Computed values

vdW-DF-cx run on SiO2 (P6222), at 6 GPa finished: calculated VBM–CBM gap = 5.88 eV; vs lab value: SiO2 (phase not stated) at ambient pressure: band gap = 9.0 eV (300 K)
PBEsol0 run on 1T-SnSe2, (0001)-plane biaxial strain: +3%, cell clamped out of plane (remark: doubtful: the step to a band edge, which was taken from another method's bands, may not hold here) finished: calculated VBM–CBM gap = 1.42 eV; vs lab value: SnSe2 (P-3m1): band gap = 1.0 eV (n-type)
HSE06@PBE run on indium gallium aluminum nitride (In2Ga5AlN8) (P3m1, no. 156), (0001) in-plane biaxial strain of +1.6% finished: calculated VBM–CBM gap = 1.59 eV
GGA-PBE run on TiRu2IrO8 (P2/m), +1.6% uniaxial strain along [100], other dimensions held finished: calculated VBM–CBM gap = 0.00 eV
mBJ run on scandium indium aluminum nitride (ScInAl2N4) (Pm, no. 6), same cell size and shape as ScGaAl2N4 finished: calculated VBM–CBM gap = 3.58 eV
vdW-DF-cx run on SrPbTi2O6 (P4/mmm) finished: calculated VBM–CBM gap = 1.89 eV; vs lab value: Pb0.5Sr0.5TiO3 (alloy): optical gap = 3.55 eV (film)
vdW-DF-cx run on SrHfO3 (Imma) finished: calculated VBM–CBM gap = 3.90 eV; vs lab value: SrHfO3 (cubic perovskite, Pm-3m): band gap = 6.1 eV
HSE run on TaCrN2 (P4/mmm), +4.5% biaxial strain in the (001) plane finished: calculated VBM–CBM gap = 0.00 eV
HSE06@PBE run on Sb2GeO5 (Cmc21) finished: calculated VBM–CBM gap = 3.38 eV
r²SCAN run on cadmium zinc telluride (Cd3ZnTe4) (Cm, no. 8), (001) in-plane biaxial strain of -1.5% finished: calculated VBM–CBM gap = 1.22 eV
HSE06@PBE run on Mg2GeO4 (Fd-3m), +2% biaxial strain in the (110) plane, other dimensions held finished: calculated VBM–CBM gap = 4.73 eV; vs lab value: Mg2GeO4 (spinel, Fd-3m): optical gap = 5.1 eV (film, spectroscopic ellipsometry)
r²SCAN run on Sc4YN5 (Immm) finished: calculated VBM–CBM gap = 0.36 eV
RPBE run on MnNiBAs (Pm, no. 6), external pressure of 6 GPa finished: calculated VBM–CBM gap = 0.00 eV
GGA-PBE run on tetragonal PbTiO3 (P4mm) finished: calculated VBM–CBM gap = 1.96 eV
GGA-PBE run on calcium zinc chloride (CaZnCl4), sheet, +0.75% equibiaxial in-plane strain finished: calculated VBM–CBM gap = 4.02 eV
GGA-PBEsol run on Sn3SiO8 (Cmmm, no. 65) (remark: doubtful) finished: calculated VBM–CBM gap = 1.22 eV
GW (G0W0 from PBEsol) run on NbS2Cl2 (C2/m, no. 12) finished: calculated VBM–CBM gap = 2.44 eV; vs lab value: band gap = 1.89 eV (single crystal, 298 K, indirect, optical absorption)
GGA-PBE run on Ni2SeS (P-6m2, no. 187), same cell size and shape as V2SeS finished: calculated VBM–CBM gap = 0.00 eV
HSE run on barium titanium tin oxide (Ba2TiSnO6) (P4/mmm, no. 123) finished: calculated VBM–CBM gap = 3.24 eV
GGA-PBEsol run on scandium indium oxide (ScInO3) (R3c, no. 161) finished: calculated VBM–CBM gap = 2.82 eV
LDA run on HfSnSSe3 (P3m1, no. 156), (0001) in-plane biaxial strain of -1% (remark: doubtful: the gap is so narrow that the bands may be crossed or inverted) finished: calculated VBM–CBM gap = 0.09 eV
GW (G0W0 from PBE) run on CsPbBrCl2 (P4/mmm, no. 123), (100) in-plane biaxial strain of -3% finished: calculated VBM–CBM gap = 2.67 eV; vs lab value: unstrained CsPbBrCl2 (alloy, Pnma): band gap = 2.88 eV
GGA-PBEsol run on VOF (R-3) finished: calculated VBM–CBM gap = 0.00 eV
GW (G0W0 from PBE) run on zinc-blende GaP (F-43m, no. 216), (001) in-plane biaxial strain of +1.2% finished: calculated VBM–CBM gap = 1.99 eV; vs lab value: unstrained GaP (F-43m): band gap = 2.26 eV (approximate)
r²SCAN run on Sc7InN8 (P2/m) finished: calculated VBM–CBM gap = 0.78 eV
HSE06@PBE run on cesium strontium bromide (CsSrBr3) (Cm, no. 8) finished: calculated VBM–CBM gap = 5.41 eV
GW (G0W0 from PBEsol) run on CsCl-type CsI (Pm-3m) finished: calculated VBM–CBM gap = 5.92 eV; vs lab value: band gap = 6.2 eV
HSE06@PBE run on Mo4SSe7 (P3m1, no. 156), (0001)-plane biaxial strain: -1.5%, cell clamped out of plane finished: calculated VBM–CBM gap = 1.03 eV
PBE0@PBE run on HfSi2O6 (C222, no. 21) finished: calculated VBM–CBM gap = 7.44 eV
PBEsol+U run on calcium manganese fluoride (CaMnF4) (I4/mcm, no. 140) finished: calculated VBM–CBM gap = 3.69 eV
HSE06+D3(BJ) run on hexagonal GeO2 finished: calculated VBM–CBM gap = 5.34 eV; vs lab value: band gap = 6.6 eV (hexagonal, quartz type)
PBE0@PBE run on K2ClBr (R-3m) finished: calculated VBM–CBM gap = 6.62 eV